Calculated properties

Experiment gives CdSe (P63mc) a C33 of 84.3 GPa, a C44 of 13.2 GPa, a Poisson's ratio of 0.38 (polycrystal, 295 K, from pulse-echo speeds of sound), a longitudinal speed of sound of 3.68 km/s (polycrystal, 295 K, ultrasonic pulse-echo), a transverse speed of sound of 1.54 km/s (300 K) and a Debye temperature of 181 K. We ran revPBE+D3(BJ) on wurtzite CdSe [P63mc] and found that its elastic constant C33 is 78.68 GPa, its elastic constant C44 is 9.07 GPa, its Poisson's ratio (Hill average) is 0.410, its longitudinal speed of sound in a polycrystal is 3.442 km/s, its transverse speed of sound in a polycrystal is 1.347 km/s and its elastic Debye temperature is 148.7 K.
We ran r2SCAN meta-GGA on tetragonal GaAgRe₂ [P4/mmm] and found that its lattice constant a is 2.990 Å, its lattice constant c is 6.687 Å, its density is 15.28 g/cm³, its mean distance to the nearest neighbour is 2.635 Å, its shortest distance from Ga to its first shell of neighbours is 2.570 Å and its longest distance from Ga to its first shell of neighbours is 2.570 Å.
When inverse spinel Ga₂MgO₄ [Imma] (under uniaxial strain of -2.4% in the [010] direction) is calculated with HSE06@PBE, the theoretical smallest direct gap is 4.569 eV.
In the lab, Cd4SiS6 (Cc) shows a band gap of 2.75 eV (monoclinic). We ran HSE06@PBE on Cd4SiS6 [Cc] and found that its theoretical band gap is 2.54 eV.
When AgGaSeS [I212121] (-3% biaxial strain in the (001) plane, other dimensions held) is calculated with DFT-LDA, the hole mass (harmonic mean over directions) is 0.252 m_e, the energy relative to the unstrained cell is 21.10 meV/atom and the mean in-plane stress, positive in tension is -5.483 GPa.
When orthorhombic Ag₂Mg [Immm] is calculated with DFT-LDA, the lattice constant a is 3.039 Å, the lattice constant b is 3.760 Å, the lattice constant c is 8.713 Å, the density is 8.008 g/cm³, the mean distance to the nearest neighbour is 2.817 Å and the shortest distance from Mg to its first shell of neighbours is 2.817 Å.
We ran DFT (PBE) on cubic ordered Ba₀.₅Sr₀.₅NbO₃ [Fm-3m] and found that its Poisson's ratio (Hill average) is 0.286, its longitudinal speed of sound in a polycrystal is 6.826 km/s, its transverse speed of sound in a polycrystal is 3.734 km/s and its elastic Debye temperature is 518.2 K.
When cubic HLuO₂ [Pa-3] is calculated with DFT (PBEsol), the Poisson's ratio (Hill average) is 0.298, the longitudinal speed of sound in a polycrystal is 5.552 km/s, the transverse speed of sound in a polycrystal is 2.978 km/s and the elastic Debye temperature is 459.8 K.
We ran DFT (PBE) on cubic ordered SrZr₀.₅Ti₀.₅O₃ [Fm-3m] and found that its volume is 13.3 Å³/atom.
We ran rev-vdW-DF2 on rhombohedral ordered NiAsS₁.₅Se₁.₅ [R3] and found that its density of states within about 0.2 eV of the Fermi level is 0.688 states/eV per atom.
When tetragonal YLaMgO₄ [I4mm] is calculated with DFT (PBEsol), the mean electron mass is 0.53 m_e.
Experimentally, InSe (hexagonal layered) has a smallest direct gap of 1.4 eV. When monoclinic InSe [C2/m] is calculated with SCAN, the theoretical smallest direct gap is 1.328 eV.
Measurements on GaTe0.5Se0.5 (alloy, monoclinic, C2/m) find a band gap of 1.8 eV (nanostructure, photoluminescence). When Ga2TeSe [R3m] is calculated with HSE06@PBE, the theoretical smallest direct gap is 0.739 eV.
We ran DFT (PBEsol) on tetragonal Mn₂As [P4/nmm] (uniaxial ε_[110] = +2.4%, ε_⊥ = 0) and found that its mean distance to the nearest neighbour is 2.420 Å, its shortest distance from Mn to its first shell of neighbours is 2.417 Å and its longest distance from Mn to its first shell of neighbours is 3.169 Å.
We ran PET-OMat-S+D3(BJ) (machine-learned potential) on cubic ordered LiBr₀.₇₅Cl₀.₂₅ [Pm-3m] (+1.12% [001]/[110] shear strain) and found that its energy relative to the unstrained cell is 0.157 meV/atom and its shear stress is 0.249 GPa.
We ran rev-vdW-DF2 on hexagonal PbZnS₂ [P-6m2] and found that its volume is 27.8 Å³/atom.
We ran DFT (PBE) on orthorhombic GaHgSe₂ [I222] (using the InGaSe₂ cell parameters) and found that its theoretical band gap is 0.00 eV.
We ran DFT-LDA on tetragonal ordered Ba₀.₅Ca₀.₅Hf₀.₅Ti₀.₅O₃ [I-4] (at 10 gigapascals) and found that its volume is 11.8 Å³/atom.
When WMn [R-3m] is calculated with DFT (PBEsol) (remark: not the ground state), the density is 14.56 g/cm³, the mean distance to the nearest neighbour is 2.606 Å, the lattice constant a is 2.761 Å, the lattice constant c is 12.37 Å and the shortest distance from W to another atom is 2.606 Å.
We ran DFT (PBE) on a sheet of MoS2 (+1.6% uniaxial strain in its plane, at right angles to a shortest lattice vector) and found that its lowest optical phonon at the zone centre (negative if imaginary) is 272.7 cm⁻¹.
We ran DFT (PBE) on a sheet of AsSbSeTe₂ (+3% in-plane biaxial strain) and found that its theoretical band gap is 0.40 eV.
We ran vdW-DF-cx on orthorhombic ordered Hg₀.₈Mg₀.₂Te [Imm2] and found that its volume is 34.1 Å³/atom.
When cubic InNa [Fd-3m] is calculated with DFT (PBE) (remark: doubtful), the energy relative to the C2/m structure is -70.49 meV/atom.
We ran DFT (PBE) on trigonal ordered Ga₀.₅Al₀.₅P [P3m1] and found that its shear modulus (Hill average) is 47.97 GPa, its Young's modulus (Hill average) is 119.9 GPa, its elastic constant C11 is 150.4 GPa, its elastic constant C12 is 51.53 GPa and its elastic constant C13 is 35.52 GPa.
When HfTiTe4 [P-3m1] (-1% uniaxial strain along [11-20]) is calculated with PBE+D3(BJ), the lattice constant a is 3.789 Å, the lattice constant c is 12.96 Å, the density is 7.641 g/cm³, the mean distance to the nearest neighbour is 2.807 Å, the shortest distance from Ti to its first shell of neighbours is 2.760 Å and the longest distance from Ti to its first shell of neighbours is 2.767 Å.
When cubic SnK₂Cl₆ [Fm-3m] is calculated with r2SCAN meta-GGA, the theoretical band gap is 2.81 eV.
When rhombohedral GaBN₂ [R3m] (at 20 gigapascals) is calculated with WC, the volume is 8.2 Å³/atom.
We ran SevenNet-l3i5 (machine-learned potential) on orthorhombic ReW [Cmmm] ((100) in-plane biaxial strain of +1%) (remark: without LO-TO splitting) and found that its top optical phonon is 214 cm-1.
We ran DFT (PBE) on tetragonal Pd₂FeMn [I-4m2] and found that its volume is 14.3 Å³/atom.
When monoclinic Al₂GaPAs₂ [Cm] ((001) in-plane biaxial strain of -2.25%) is calculated with HSE06 hybrid DFT, the theoretical smallest direct gap is 2.213 eV.
We ran DFT (PBEsol) on orthorhombic MgGeN2 [Pna21] and found that its volume is 11.8 Å³/atom.
We ran DFT (PBE) on orthorhombic Ag₃Ni [Pnnm] and found that its energy of formation is 0.17 eV/atom.